DFT results

Q: What does r2SCAN meta-GGA give for rhombohedral SrNiMn2 intermetallic [R3m] (remark: not the ground state)?
A: The lowest q = 0 optical phonon frequency ν_opt (minus sign if imaginary) is 73.98 cm^-1.

Task: estimate the r2SCAN meta-GGA result for rhombohedral calcium zinc selenide Ca2Zn3Se5 [R3m].
Answer: ρ_calc 4.112 g/cm3, mean nearest-neighbor separation 2.544 angstrom, cell length a 4.183 angstrom, c 53.66 angstrom and average Ca-site bond length (4 nearest neighbors) 2.767 angstrom

Q: What does PET-OMAD-S (machine-learned potential) give for InGa2Sb2As [Imm2]?
A: The bulk modulus is 50 GPa.

Q: What does r2SCAN+rVV10 give for tetragonal Ti2Ni2InBi intermetallic [I-42d] (remark: doubtful)?
A: The electron band mass is 0.80 m_0.

Q: What does r2SCAN meta-GGA give for Lu2CrO6 [I-42m] (+1.5% shear strain between [110] and [001])?
A: The mean nearest-neighbor separation is 1.896 angstrom, the distance from lutetium to the closest atom in its first coordination shell is 2.220 angstrom and the longest center-to-vertex distance in the Lu coordination polyhedron is 2.253 angstrom.

Task: estimate the PET-MAD-S 1.6 (machine-learned potential) result for tetragonal lanthanum iridium arsenide LaIrAs [I4_1md] ((100)-plane biaxial strain: -1%).
Answer: lowest q = 0 optical phonon frequency ν_opt (minus sign if imaginary) 33.10 cm^-1

Task: estimate the PET-OMat-S (machine-learned potential) result for tetragonal La2ScAu intermetallic [P4mm].
Answer: lowest q = 0 optical phonon frequency ν_opt (minus sign if imaginary) 53.06 cm^-1

Task: estimate the GGA-PBEsol result for tetragonal zinc lead phosphide ZnPbP2 [I-42d] ((001)-plane biaxial strain: +1%).
Answer: volume 23.7 Å³/atom

Task: estimate the r2SCAN meta-GGA result for monoclinic copper lead arsenide CuPb2As3 [Cc].
Answer: ρ_calc 7.083 g/cm3, mean nearest-neighbor separation 2.495 angstrom, cell length a 7.415 angstrom, unit cell dimension b 12.80 angstrom, c 7.390 angstrom and ∠(a, c) of the conventional cell 110.1 degrees

Task: estimate the SevenNet-0 (machine-learned potential) result for rhombohedral cerium iridium oxide Ce6IrO12 [R-3].
Answer: formation energy -3.09 eV atom⁻¹

Q: What does TM give for tetragonal CuAg2In intermetallic [I4/mmm]?
A: The formation energy is -0.01 eV atom⁻¹.

Task: estimate the GGA-PBEsol result for orthorhombic zirconium manganese boride ZrMn2B4 [Imm2] (remark: doubtful: it relaxed to a cell whose proportions differ from the given one's by over 8%).
Answer: mixing enthalpy with respect to Immm Zr3B4 and Immm Mn3B4 141.7 meV/atom, polycrystalline Poisson's ratio ν (Hill average) 0.294, longitudinal sound velocity v_l (polycrystalline) 7.598 km s⁻¹, transverse elastic wave velocity in the polycrystal 4.102 km s⁻¹ and θ_D^el 651.2 K

Q: What does SevenNet-l3i5+D3(BJ) (machine-learned potential) give for tetragonal In4NP3 [P-4m2]?
A: The volume is 22.4 Å³/atom.

Q: What does GGA-PBEsol give for monoclinic gallium yttrium scandium nitride GaY2ScN4 [Cm] (remark: doubtful)?
A: The mean electronic dielectric constant ε_∞ is 9.596 and the mean long-wavelength refractive index is 3.098.

Task: estimate the HSE06 hybrid DFT result for orthorhombic Si4GeSn3 [Pmm2].
Answer: theoretical VBM–CBM gap 0.36 eV

Q: What does rVV10 give for ZrPtSe2Te2 [P3m1]?
A: The elastic stiffness coefficient c33 is 40.06 GPa, the elastic stiffness coefficient c44 is 17.10 GPa and the polycrystalline Poisson's ratio ν (Hill average) is 0.249.

Q: What does HSE06 hybrid DFT give for hexagonal V4GaGeC2 [P-6m2]?
A: The formation energy is -0.62 eV atom⁻¹.

Q: What does PET-MAD-S 1.6+D3(BJ) (machine-learned potential) give for monoclinic cadmium mercury zinc selenide CdHgZn2Se4 [Cm] (under uniaxial strain of -2% in the [100] direction)?
A: The volume is 25.3 Å³/atom.

Q: What does GGA-PBEsol give for tetragonal Hf3Ti3Fe4Ni2 intermetallic [I4/mmm]?
A: The theoretical VBM–CBM gap is 0.00 eV.

Q: What does vdW-DF3-opt2 give for tetragonal Ti3Zn2Sn intermetallic [P4/mmm] (in the unit cell of Ti3Zn2Ga)?
A: The theoretical VBM–CBM gap is 0.00 eV.

Task: estimate the GGA-PBEsol result for tetragonal lanthanum scandium tin nitride La2Sc2Sn2N [I4/mmm] (in the unit cell of La2Sc2Ge2N).
Answer: density of states N(E) averaged over approximately E_F ± 0.2 eV 0.759 states/eV per atom

Task: estimate the HSE06 hybrid DFT result for trigonal SiGe4C [P3m1] (under uniaxial strain of +0.75% in the [1-100] direction).
Answer: theoretical VBM–CBM gap 0.00 eV

Q: What does MACE-MPA-0 (machine-learned potential) give for monoclinic cadmium mercury selenide Cd2HgSe3 [Cc] ((001)-plane biaxial strain: +0.75%) (remark: without LO-TO splitting)?
A: The maximum zone-center phonon frequency (no LO-TO splitting) is 161 cm^-1.

Task: estimate the r2SCAN meta-GGA result for orthorhombic LaSc3 intermetallic [Cmmm].
Answer: volume 27.2 Å³/atom

Q: What does HSE06 hybrid DFT give for ilmenite-type LiNbO3 [R-3] (+1% biaxial strain in the (11-20) plane)?
A: The theoretical lowest direct band-gap energy E_dir is 5.582 eV, the strain-induced change in total energy is 0.991 meV/atom and the average in-plane stress (σ_xx + σ_yy)/2 (tensile > 0) is 1.416 GPa.
As measured, unstrained LiNbO3 (R3c) has a smallest direct gap of 4.12 eV (optical absorption).

Q: What does GFN1-xTB (tight binding) give for hexagonal tungsten molybdenum selenide WMo3Se8 [P-6m2] (ε = +1.5% along [11-20], all other strain components zero) (remark: doubtful: it relaxed to a cell whose proportions differ from the given one's by over 8%; without LO-TO splitting)?
A: The maximum zone-center phonon frequency (no LO-TO splitting) is 298 cm^-1.

Task: estimate the PET-OMat-S (machine-learned potential) result for rhombohedral Sn5S2Se2Te [R3m] ((10-10)-plane biaxial strain: -1.2%).
Answer: lowest q = 0 optical phonon frequency ν_opt (minus sign if imaginary) 36.19 cm^-1

Q: What does r2SCAN meta-GGA give for AlB3P2Sb2 [Cmm2] (at 6 GPa)?
A: The lowest q = 0 optical phonon frequency ν_opt (minus sign if imaginary) is 106.2 cm^-1.

Task: estimate the r2SCAN+D4 result for orthorhombic KO2Cl [Cmcm].
Answer: total (electronic + ionic) dielectric constant 6.6

Q: What does GGA-PBEsol give for RbSrMgIn [F-43m]?
A: The volume is 36.7 Å³/atom.

Task: estimate the GGA-PBEsol result for trigonal strontium aluminum carbide SrAl2C2 [P-3m1].
Answer: lowest q = 0 optical phonon frequency ν_opt (minus sign if imaginary) 143.6 cm^-1, mean electronic dielectric constant ε_∞ 10.28 and mean long-wavelength refractive index 3.206

Task: estimate the r2SCAN+SOC result for monoclinic V3Zn6Al2Ga intermetallic [C2/m].
Answer: formation energy -0.19 eV atom⁻¹